DFT results

crystal, space group, case, theory, remark, result, measured
CuCoGe, "P-62m, #189", -, PET-OMat-S (machine-learned potential), -, elastic tensor component C44 67.86 GPa; polycrystalline Poisson's ratio ν (Hill average) 0.362; aggregate compressional wave velocity VP 4.906 km s⁻¹; transverse acoustic velocity vT in polycrystalline form 2.281 km s⁻¹; Debye temperature from elastic wave velocities 327.3 K, -
magnesium orthosilicate (Mg₂SiO₄), "P-3m1, #164", -, DFT-PBEsol, -, onset of the high-absorption region (α ≥ 10/μm) 5.909 eV; optical reflectivity at a wavelength of 589 nm 7.277 %; real refractive index (589 nm) 1.739; extinction coefficient at 589 nm 0.000; real refractive index (193 nm) 2.002; extinction coefficient at 193 nm 0.196, "Mg2SiO4 (olivine): refractive index 1.651 (at 589 nm, mean index)"
Mo₂Ni₃Au₃, "Pmmn, #59", -, MACE-MPA-0 (machine-learned potential), -, incompressibility 206 GPa, -
Mg₂FeIr₄Ge₃, "P-4m2, #115", -, DFT-PBEsol, -, average DOS within approximately ±0.2 eV of the Fermi level 0.503 states/eV per atom; spin polarization P close to the Fermi level -14.06 %; maximum local spin moment 2.609 Bohr magnetons, -
V₅CrMn₆, "Immm, #71", -, MACE-MPA-0 (machine-learned potential), -, incompressibility 222 GPa, -
Ca₂InSbO₆, "R3, #146", -, revTPSS, -, calculated minimum vertical band gap 2.642 eV, "Ca2InSbO6 (P21/c): band gap 4.5 eV (powder, diffuse reflectance)"
Hf2AgAs4, P-4m2, -, DFT-r2SCAN, -, heat of formation -0.65 eV per atom, -
Ni₂Cu₃, "Immm, #71", +1% biaxial strain in the (100) plane, SCAN+rVV10, doubtful, spin polarization P close to the Fermi level -56.85 %, -